Computed values

Formula & Space group & System & Method & Remark & Result & experiment \\
\hline
Ag2S (silver sulphide) & Cmcm & - & DD-r2SCANH with spin-orbit coupling & - & Eg^dir − Eg (DD-r2SCANH) 0.40 eV & - \\
MgZn2BeO4 & Pmn2_1 & temperature: 300 & HSE06 hybrid DFT & - & κL along c at 300 K (HSE06, phonon BTE) 23.13 W/(m K) & - \\
Sr2Si5N8 & Pmn2_1 & - & BSE on r2SCAN & - & N K-edge linear dichroism 2.09 Mb; Bethe-Salpeter exciton binding energy Eb of the first N 1s absorption peak -5.2 eV & - \\
Ag2TeS3 & Cc & - & r2SCAN+rVV10 & - & ρ 5.39 g cm⁻³; formation energy with respect to competing phases -5 meV atom⁻¹; E_coh per atom 3.10 eV per atom & - \\
LiCu6 & R-3 & - & r2SCAN meta-GGA & - & atomic volume 12 Å³/atom & - \\
Ag3Al & R3 & - & r2SCAN meta-GGA & - & formation energy -0.1 eV per atom & - \\
NbMo & Pm-3m & - & r2SCAN meta-GGA & - & modulus of rigidity 77 GPa; elastic modulus 207 GPa & - \\
La4Co & I4_1/amd & - & phonons alone in r2SCAN, at 300 K & - & conduction-electron mean free path at 300 K calculated with r2SCAN plus any correction for spin-orbit interaction 1.4 nm; intrinsic (phonon-limited) resistivity ρe-ph at T = 300 K (r²SCAN plus SOC correction, if any) 194.50 μΩ-cm & - \\
Ca3UO6 (tricalcium uranate) & P2_1/c & - & r2SCAN meta-GGA & - & magnetic moment 0.0 μB per atom & - \\
Sr3Rh2 & Cmmm & - & r2SCAN meta-GGA & - & ρ 4.80 g cm⁻³; formation energy with respect to competing phases 32 meV atom⁻¹; E_coh per atom 3.44 eV per atom; total density of states (TDOS) at EF 0.61 per eV per atom & - \\
M-type lutetium tantalate & - & - & r2SCAN meta-GGA & - & ρ 9.82 g cm⁻³; formation energy with respect to competing phases -60 meV atom⁻¹; E_coh per atom 7.46 eV per atom & LuTaO4 (phase not stated): density = 9.75 g/cm³ \\
YAgS2 & R3m & - & HSE06+D3 & - & static k value 17 & - \\
chalcopyrite CuAlSe2 & I-42d & - & an independent-particle absorption spectrum (r2SCAN, shifted to HSE06's gap) & - & theoretical maximum solar cell efficiency for a film 50 nm thick 4.1 %; calculated optical absorption edge minus bandgap 0.15 eV & - \\
Cs2S2O6 (cesium dithionate) & P6_3mc & - & r2SCAN meta-GGA & - & atomic volume 20 Å³/atom & volume = 20.19 Å³/atom (diffraction) \\
AuSb2 (gold diantimonide) & Pa-3 & wavelength: 633, thickness: 10 & r2SCAN, from the optical spectrum & - & ħω_p (Drude) 4.86 eV & - \\
Cs2InBr5 & I4mm & - & r2SCAN+rVV10 & - & magnetic moment 0.0 μB per atom & - \\
Ti6C2N(110) surface & P4_2/mnm & - & r2SCAN meta-GGA & - & workfunction 3.5 eV & - \\
corundum-type indium(III) sulfide & - & - & r2SCAN+rVV10 & - & magnetic moment 0.0 μB per atom & - \\
Ti4GeN3 & P6_3/mmc & - & DFT (PBEsol) & - & B0 226 GPa & - \\
Cu4FeGe2S7(31-1) surface & C2 & - & r2SCAN meta-GGA & may be polar & E_surf 0.5 J/m^2 & - \\
BiRu2O6 & P-31m & - & r2SCAN+DMFT at 600 K with no U on the anions & as a metal, which may be false & DMFT optical conductivity integrated up to 0.5 eV, normalized to the band-structure value 102 %; daylight transmittance at a film thickness of 10 nm from dynamical mean-field theory 61.9 %; fraction of incident solar energy absorbed by the flat metal surface in DMFT 63 %; α(633 nm) from DMFT 16.7 per μm; reflectivity at 633 nm (DMFT) 20 %; band gap in the paramagnetic state (DMFT optics) 0.0 eV & - \\
In3Se2 & R-3m & - & r2SCAN meta-GGA & - & magnetic moment 0.0 μB per atom & - \\
cerussite (lead carbonate) & - & - & AMSET without the carriers' screening of phonons (r2SCAN's bands fitted to HSE06's, with spin-orbit coupling) & - & n-type carrier mobility at 600 K computed with AMSET 3 cm² V⁻¹ s⁻¹; maximum n-type power factor at 600 K (AMSET) 1.0 μW/(cm K²); thermoelectric power from AMSET for 10¹⁹ electrons/cm³ at 600 K -335 uV/K; peak n-type ZT at 600 K with an assumed lattice thermal conductivity 0.05; AMSET electron mobility along the second-best axis at 600 K 3 cm² V⁻¹ s⁻¹; polar optical phonon scattering rate of electrons in the pure crystal at 600 K 737.1 per ps & - \\
defect chalcopyrite ZnGa2Te4 & I-4 & - & PBEsol, with the gap widened to HSE06's & - & electronic part of the relative permittivity after widening the bandgap to that of HSE06 8.7; static dielectric constant with the band gap corrected to the HSE06 value 11.4 & - \\